Q: What does TM give for Ge₃Sn₄ (space group R3c) (remark: doubtful: it includes the strain energy of another functional's geometry)?
A: The formation energy per atom is 0.10 eV/atom.

Task: estimate the WC result for Ag₂ZnAsSeS₃ (space group P1).
Answer: near-Fermi-level density of states (DOS, window half-width ≈ 0.4 eV) 0.297 states/eV per atom

Q: What does HSEsol give for HfMn₂Zn₃ (space group P4/mmm) (remark: not the ground state; without LO-TO splitting)?
A: The top zone-centre optical mode is 207 1/cm.

Task: estimate the rev-vdW-DF2 result for VSnS2Se2 (space group Pm) (+1.5% biaxial strain in the (100) plane).
Answer: computed VBM–CBM gap 0.00 eV

Q: What does r²SCAN give for In₃CuO (space group P4/mbm)?
A: The reflectance at 589 nm is 67.86 %, the index of refraction at 589 nm is 2.083, the k at 589 nm is 4.052, the index of refraction at 193 nm is 0.855 and the k at 193 nm is 1.667.

Task: estimate the HSE result for Rb₂Ag₂ZrSe₄ (space group C222) (at 2 GPa).
Answer: unit cell dimension a 6.164 Å, b-axis lattice constant 13.63 Å, length of lattice vector c 6.148 Å, theoretical density 5.105 g/cm³, mean distance to the closest neighbouring atom 2.784 Å and minimum first-shell distance around Se 2.534 Å

Q: What does PET-OMAD-S (machine-learned potential) give for Sc₂Au₂Zn₃ (space group C2/m)?
A: The lowest optical-branch frequency at the BZ center (negative for an imaginary mode) is 63.01 1/cm.

Q: What does PET-MAD-S 1.6 (machine-learned potential) give for chalcopyrite MgSiAs2 (space group I-42d)?
A: The V/N is 23.5 Å3/atom.

Task: estimate the r²SCAN result for Nb₂TiMo (space group P4/mmm) (+1% uniaxial strain along [001]).
Answer: average lateral strain -0.295 %

Q: What does GGA-PBEsol give for CuAu₃Ag₂In₄Sn₂ (space group Pmm2)?
A: The maximum zone-centre vibrational frequency of the computational cell is 182.3 1/cm.

Experiment gives NbS2 (P63/mmc) a band gap of 0 eV (a metal, no gap).
Task: estimate the LDA result for NbS₂ (space group R3̄m).
Answer: computed VBM–CBM gap 0.00 eV

Task: estimate the GGA-PBEsol result for Nb₂MoAl (space group P4₂/mmc).
Answer: formation energy per atom -0.12 eV/atom

Task: estimate the HSE result for KZrTe₂ (space group R3m).
Answer: computed VBM–CBM gap 0.00 eV

Q: What does r²SCAN give for Mg2Cd5STe6 (space group Cm) (-1% uniaxial strain along [010])?
A: The V/N is 33.0 Å3/atom.

Q: What does SevenNet-l3i5 (machine-learned potential) give for Sc₂CdGa₂ (space group P4/mbm)?
A: The V/N is 20.1 Å3/atom.

Task: estimate the vdW-DF2 result for TiFe2Al (space group P4/mmm) (-1.5% biaxial strain in the (100) plane) (remark: without LO-TO splitting).
Answer: top zone-centre optical mode 361 1/cm

Q: What does HSE give for NiMoF₆ (space group R3̄) (+1.2% uniaxial strain along [0001])?
A: The magnetization M is 0.00 μ_B/atom.

Task: estimate the MS-PBEl result for RuF₂Cl₂ (space group Cmmm) (remark: not the ground state; doubtful: it includes the strain energy of another functional's geometry).
Answer: formation energy per atom -1.02 eV/atom

Task: estimate the GGA-PBEsol result for TaAg8 (space group I4/mmm).
Answer: lowest optical-branch frequency at the BZ center (negative for an imaginary mode) 75.43 1/cm

Task: estimate the GGA-PBEsol result for Mg2SnSiN4 (space group I-4).
Answer: V/N 12.2 Å3/atom

Task: estimate the EAM (force field) result for Fe3Al (space group Fm-3m) (-2% biaxial strain in the (111) plane).
Answer: V/N 12.2 Å3/atom

Q: What does PET-OMat-S (machine-learned potential) give for CoPtNi₂Si₄ (space group Pm)?
A: The lowest optical-branch frequency at the BZ center (negative for an imaginary mode) is 110.5 1/cm.

Task: estimate the HSE06+D3 result for C₂₂Br₁₄ (space group C2/m).
Answer: V/N 21.5 Å3/atom

Task: estimate the WC result for LuPo (space group P63/mmc).
Answer: formation energy per atom -0.70 eV/atom